Calculated properties

compound; symmetry; system; experiment; method; remark; result
cesium lithium scandium chloride Cs2LiScCl6; P-3m1; -; -; r²SCAN; -; electron band mass 3.25 m0
alpha-CO; P213; at 1 GPa; CO (P213) at ambient pressure: highest zone-centre phonon 2139 cm⁻¹ (Raman scattering); vdW-DF3-opt2; without LO-TO splitting; ω_max(Γ) 2118 cm⁻¹
Sc-Rh-Zn compound ScRhZn2; I4/mmm; -; -; r²SCAN-L; -; heat of formation -0.57 eV per atom
CsCl-type BaTe; -; -1.5% biaxial strain in the (001) plane; -; PBEsol; -; minimum optical phonon frequency ω_min at the Γ point (imaginary modes negative) 77.47 cm⁻¹